| crystal | symmetry | system | method | remark | theoretical band gap [eV] | measured |
|---|---|---|---|---|---|---|
| AgSeO2F | P21/m | - | HSE06 | - | 4.07 | - |
| La2Ni3ZnSb4 | P-4m2 | - | OFR2 | - | 0.00 | - |
| MnCN2 | P-6m2 | - | OFR2 | - | 0.58 | MnCN2 (R-3m): band gap 3.4 eV (powder, 295 K, N K-edge X-ray emission and absorption) |
| scheelite-type BaWO4 | I41/a | +6.75% shear strain between [001] and [110] | HSE06 | - | 6.32 | - |
| Rb4TlH5 | R-3m | - | vdW-DF2 | - | 0.89 | - |
| Hf5W4 | P-3m1 | - | r²SCAN | - | 0.00 | - |
| C18H14O2Se2 | P-1 | at 4 GPa | HSEsol | - | 0.79 | - |
| NaSrSb | P63/mmc | - | TPSSh | - | 0.33 | - |
| Ca2NiN2 | C2/m | uniaxially strained by +0.5% along [010] | r²SCAN+rVV10 | - | 0.00 | - |
| MgPd4Au4 | I4/mmm | - | SCAN | - | 0.00 | - |
| SiC2N4 | Pn-3m | - | GW (G0W0 from HSE06) | doubtful: the step to a band edge, which was taken from another method's bands, may not hold here | 6.71 | - |
| YZnIn | Imm2 | - | LDA | - | 0.00 | - |